First-principles data

| formula | space group | system | functional | remark | result | experimental value |
|---|---|---|---|---|---|---|
| tetragonal ZrSc7Sn4 | I-42m, no. 121 | - | PET-OMat-S (machine-learned potential) | - | E_form -0.56 eV per atom | - |
| orthorhombic Ba2As2O7 | Imma, no. 74 | - | r²SCAN | - | E_form -1.91 eV per atom | - |
| monoclinic Cd3PBrI2 | Pm, no. 6 | +1.5% uniaxial strain along [010], other dimensions held | r²SCAN | without LO-TO splitting | highest-frequency Γ mode without LO–TO splitting 337 cm⁻¹ | - |
| tetragonal TaVMoRu | P4mm, no. 99 | +1.5% biaxial strain in the (100) plane | PET-MAD-S 1.6 (machine-learned potential) | without LO-TO splitting | highest-frequency Γ mode without LO–TO splitting 272 cm⁻¹ | - |
| tetragonal ZnPbAs2 | I-42d, no. 122 | at 2 GPa | r²SCAN | - | a 5.882 angstrom; c 11.92 angstrom; calculated density 6.802 g/cm³; mean nearest-neighbor separation 2.501 angstrom; ⟨dNN⟩ (Pb site, 4-fold coordination) 2.693 angstrom | - |
| Sb2CrO2Te3 | I4/mmm | - | HSE06 | - | mean atomic volume 21.2 A^3/atom | - |
| monoclinic Sr6AsN | C2/m, no. 12 | - | MS-B86bl | doubtful: it includes the strain energy of another functional's geometry | E_form -0.44 eV per atom | - |
| hexagonal NbIrGa | P-62m, no. 189 | - | r²SCAN | - | calculated density 12.70 g/cm³; mean nearest-neighbor separation 2.663 angstrom; a 7.433 angstrom; c 2.911 angstrom; ⟨dNN⟩ (Ga site, 12-fold coordination) 2.811 angstrom | - |
| monoclinic I | P2/c, no. 13 | +2% biaxial strain in the (001) plane | LDA | - | mean atomic volume 38.7 A^3/atom | unstrained I (Cmce): volume = 42.63 Å³/atom (diffraction) |
| chalcopyrite ZnSnP2 | - | +2.4% biaxial strain in the (100) plane, other dimensions held | HSE06 | - | calculated minimum direct band gap 1.330 eV | ZnSnP2 (chalcopyrite, I-42d): band gap = 1.45 eV (300 K, direct, undoped) |
| rhombohedral ordered Cd0.4Hg0.4Zn0.2S | R3m, no. 160 | - | LDA | doubtful: the gap is so narrow that the bands may be crossed or inverted | calculated energy gap 0.05 eV | - |
| trigonal CsCaSbCl6 | P312, no. 149 | - | r²SCAN | - | E_form -1.89 eV per atom | - |
| tetragonal CuInTe2 | I-42d, no. 122 | -0.5% biaxial strain in the (110) plane | PBEsol | without LO-TO splitting | highest-frequency Γ mode without LO–TO splitting 183 cm⁻¹ | - |
| monoclinic HfRuTi2N2 | Pm, no. 6 | - | HSE06 | - | DOS within ~0.2 eV of EF 0.337 states/eV per atom | - |
| monoclinic CoInO4 | P21/c, no. 14 | - | SevenNet-l3i5 (machine-learned potential) | - | lowest zone-center optical phonon frequency (negative if imaginary) 68.06 cm⁻¹ | - |
| trigonal ordered Ba0.5Sr0.5SeO4 | P-3m1, no. 164 | - | HSE06+BSE | - | electron–hole binding energy of the lowest direct excitonic state 2.013 eV; BSE refractive index at 589 nm 1.698 | - |
| tetragonal Rb2TiCl4Br2 | I4/mmm, no. 139 | +1.6% biaxial strain in the (001) plane | r²SCAN | without LO-TO splitting | highest-frequency Γ mode without LO–TO splitting 328 cm⁻¹ | - |
| tetragonal CaPtAl | P4/nmm, no. 129 | - | HSE06 | - | E_form -1.03 eV per atom | - |
| Ta2CoRu5 | I4/mmm | - | HSE06 | - | vL (polycrystal) 5.972 km/s; polycrystalline transverse sound velocity 3.188 km/s; ΘD (elastic) 440.8 K | - |
| triclinic Ga4TeS3H4 | P1, no. 1 | - | rVV10 | - | hole eff. mass (directional harmonic avg.) 0.331 m_0; Voigt–Reuss–Hill shear modulus 10.39 GPa; isotropic Young's modulus in the Voigt–Reuss–Hill (VRH) scheme 25.90 GPa; maximum zone-centre vibrational frequency of the computational cell 4271 cm⁻¹; νH 0.246 | - |
| monoclinic ordered Mg0.25Hg0.25Zn0.5Te | Cm, no. 8 | - | evGW0@r²SCAN | - | calculated energy gap 1.75 eV | - |
| rhombohedral KScSe2 | R-3m, no. 166 | on the lattice of KScS2 | PBEsol | without LO-TO splitting | highest-frequency Γ mode without LO–TO splitting 310 cm⁻¹ | - |
| monoclinic PbCl2 | P21/m, no. 11 | +1.5% biaxial strain in the (100) plane, other dimensions held | PBEsol | - | strain energy 2.102 meV atom⁻¹; ⟨σ∥⟩ (tension positive) 0.748 GPa | - |
| triclinic BeZnPb2SbPAs2 | P1, no. 1 | - | optPBE-vdW | - | calculated energy gap 0.00 eV | - |